Compound & Symmetry & Case & Theory & Result & measured \\
\hline
cubic titanium carbide & - & pressurized to 8 GPa & DFT (r2SCAN) & volume per atom 9.9 Å³ per atom & TiC (Fm-3m) at ambient pressure: volume = 10.13 Å³/atom (diffraction) \\
PtCu3 & Pm-3m & - & DFT-LDA & electronic density of states near the Fermi level (within about 0.2 eV) 0.441 states/eV per atom & - \\